In experiments on ZnTeMoO6 (P21212), the volume is 13.16 Å³/atom (293 K, diffraction). With r2SCAN+rVV10, we obtain for ZnTeMoO₆ in No. 18 a volume per atom of 12.9 Å3/atom.
With HSE06 hybrid DFT, we obtain for the (100) surface of BaIrSnGe in P4/nmm (6.3 Å film) a computed band gap of 0.00 eV.